Computed values

Crystal, Space group, System, Theory, Result, experimental value
perovskite KMgF3, Pm-3m, -, r²SCAN, a-axis length 3.981 Å; density 3.169 g/cm³; average nearest-neighbor distance 2.155 Å, "a = 3.973 Å (perovskite, cubic or pseudocubic perovskite cell), density 3.15 g/cm³ (perovskite)"
ScMn6GaSn5, P-6m2, -, GGA-PBE, a-axis length 5.365 Å; unit cell dimension c 8.881 Å, -
Cu2GaAlO4, "P-3m1, #164", "ε_[11-20] = -1%, uniaxial", GGA-PBEsol, a-axis length 2.910 Å; unit cell dimension c 11.38 Å; density 5.761 g/cm³; average nearest-neighbor distance 1.873 Å; shortest O–X distance (X in the first shell) 1.848 Å; first-shell O bond distance (max.) 1.978 Å, -
SmNiB2, "P41, #76", -, GGA-PBE, a-axis length 3.915 Å; unit cell dimension c 14.87 Å, -
Al4PAs2Sb, Pmm2, -, GGA-PBEsol, a-axis length 4.062 Å; cell length b 8.149 Å; unit cell dimension c 5.727 Å; density 3.596 g/cm³; average nearest-neighbor distance 2.444 Å, -
SnGe3O8, Immm, -, GGA-PBEsol, a-axis length 5.948 Å; cell length b 6.345 Å; unit cell dimension c 6.444 Å; density 6.346 g/cm³; average nearest-neighbor distance 1.906 Å; shortest O–X distance (X in the first shell) 1.879 Å, -
Ca2Mg2Fe9O17, P1, -, PBE+U, a-axis length 5.962 Å; cell length b 5.986 Å; unit cell dimension c 11.36 Å, -
Tl2Ga2SeTe3, "Fmm2, #42", -, GGA-PBEsol, a-axis length 6.670 Å; cell length b 11.63 Å; unit cell dimension c 11.77 Å; density 7.346 g/cm³; average nearest-neighbor distance 2.747 Å, -
cubic ReO3, "Pm-3m, #221", -, GGA-PBE, a-axis length 3.794 Å, a = 3.734 Å (simple cubic)
BaSrTi2O6, Cm, -, GGA-PBEsol, a-axis length 5.593 Å; cell length b 5.584 Å; unit cell dimension c 7.892 Å; density 5.615 g/cm³; average nearest-neighbor distance 2.057 Å; conventional unit-cell parameter β 90.13 °, -
Ba3MnSi3, "Cmce, #64", -, GGA-PBE, a-axis length 19.04 Å; cell length b 7.114 Å; unit cell dimension c 13.07 Å, -
HfZrN2O, "Cm, #8", under biaxial strain of +3% in the (010) plane, r²SCAN, a-axis length 14.10 Å; cell length b 3.207 Å; unit cell dimension c 8.426 Å; density 8.348 g/cm³; average nearest-neighbor distance 2.149 Å; shortest Hf–X distance (X in the first shell) 2.063 Å, -
ZnCdO2, "Cm, #8", under biaxial strain of -1% in the (010) plane, GGA-PBE, a-axis length 12.42 Å; cell length b 3.481 Å; unit cell dimension c 5.983 Å; density 6.092 g/cm³; average nearest-neighbor distance 2.046 Å; shortest Zn–X distance (X in the first shell) 1.969 Å, -
PtNiAl3, "P3m1, #156", under biaxial strain of +2% in the (0001) plane, GGA-PBE, a-axis length 4.234 Å; unit cell dimension c 5.029 Å; density 7.119 g/cm³; average nearest-neighbor distance 2.489 Å; shortest Pt–X distance (X in the first shell) 2.498 Å; first-shell Pt bond distance (max.) 2.887 Å, -
spinel Co3O4, -, under biaxial strain of +0.8% in the (111) plane, GGA-PBEsol, a-axis length 7.994 Å; density 6.264 g/cm³; average nearest-neighbor distance 1.902 Å; shortest O–X distance (X in the first shell) 1.898 Å; first-shell O bond distance (max.) 1.909 Å; strain along the (111) plane normal -0.806 %, "unstrained Co3O4 (Fd-3m): a = 8.065 Å (diffraction), density 6.07 g/cm³ (288 to 298 K)"
Nb2O5, "Cmmm, #65", -, GGA-PBEsol, a-axis length 3.826 Å; cell length b 13.03 Å; unit cell dimension c 3.852 Å; density 4.598 g/cm³; average nearest-neighbor distance 1.929 Å; shortest Nb–X distance (X any atom) 1.897 Å, Nb2O5 (phase not stated): density 4.47 g/cm³
Sn2PtS5Se, "P3m1, #156", -, rev-vdW-DF2, a-axis length 3.675 Å; unit cell dimension c 16.82 Å; density 5.668 g/cm³; average nearest-neighbor distance 2.548 Å, -
Pb3Ti2SnO9, "Pm, #6", under biaxial strain of +1% in the (001) plane, GGA-PBEsol, a-axis length 5.773 Å; cell length b 3.999 Å; unit cell dimension c 8.840 Å; density 8.303 g/cm³; average nearest-neighbor distance 2.031 Å; shortest Ti–X distance (X in the first shell) 1.778 Å, -
BaAl2HfO6, "P4/mmm, #123", -, GGA-PBE, a-axis length 3.780 Å; unit cell dimension c 7.538 Å; density 7.181 g/cm³; average nearest-neighbor distance 2.016 Å, -
Fe2PtPd, Pmmm, -, GGA-PBE, a-axis length 2.721 Å; cell length b 3.760 Å; unit cell dimension c 5.445 Å; density 12.32 g/cm³; average nearest-neighbor distance 2.687 Å, -
Ta3Mo3C4, "P3m1, #156", -, GGA-PBE, a-axis length 3.116 Å; unit cell dimension c 29.38 Å; density 11.81 g/cm³; average nearest-neighbor distance 2.161 Å, -
Sc2O3, R-3c, -, GGA-PBEsol, a-axis length 5.322 Å; unit cell dimension c 14.15 Å; density 3.957 g/cm³; average nearest-neighbor distance 2.060 Å; shortest Sc–X distance (X in the first shell) 2.060 Å; first-shell Sc bond distance (max.) 2.187 Å, "Sc2O3 (cubic, Ia-3): density 3.864 g/cm³ (298 K)"
CaMg4Y, "P-6m2, #187", -, GGA-PBEsol, a-axis length 6.094 Å; unit cell dimension c 9.820 Å; density 2.378 g/cm³; average nearest-neighbor distance 3.169 Å; shortest Y–X distance (X in the first shell) 3.529 Å; first-shell Y bond distance (max.) 3.739 Å, -
La2Ag3Pd3Al4, "Amm2, #38", under biaxial strain of -1.6% in the (100) plane, GGA-PBE, a-axis length 9.039 Å; cell length b 5.338 Å; unit cell dimension c 9.570 Å; density 7.398 g/cm³; average nearest-neighbor distance 2.736 Å; shortest La–X distance (X in the first shell) 3.011 Å, -